Compound  Space group  System  Theory  Remark  Result  experiment
K3CrMo2O6  C2/m  -  LDA  not the ground state  net magnetic moment μ 0.3 μB/atom  -
InAuSe2  P1  -  r²SCAN  -  effective mass of electrons 0.47 m_e  -
Ga2NiZr6  P-62m  -  HSE12s  -  lowest optical phonon frequency at Γ (imaginary shown as negative) 112.0 cm^-1  -
zinc-blende ZnSe  F-43m  +3% uniaxial strain along [110]  GGA-PBEsol  -  volume per atom 23 A^3/atom  unstrained ZnSe (F-43m): volume 22.76 Å³/atom (diffraction)
BaAsO3  R3m  -  r²SCAN  -  effective mass of electrons 0.49 m_e  -
ZnMg4S4Te  I-4  -  LC-ωPBE  -  computed smallest valence-to-conduction band gap at the same k-point 8.666 eV  -
In2Ni4ScLa  P-6m2  -  PET-OMat-S (machine-learned potential)  without LO-TO splitting  highest optical phonon frequency at Γ 237 cm^-1  -
InAgSc2  P4/mmm  pressurized to 1 GPa  HSE03  -  computed band gap 0.0 eV  -